First-principles data

In experiments on Bi2Te3 (R-3m), the volume is 33.95 Å³/atom (diffraction). With PBE+D3(BJ), we obtain for Bi2Te3 (dibismuth tritelluride) [R-3m] a mean atomic volume of 33.6 A^3/atom.
With DFT-PBE, we obtain for a neutral vacant barium site (16-fold site) in K2BaSi4 [Ima2] (supercell size: 28 atoms, reference: pure elements) an E_f of 2.63 eV.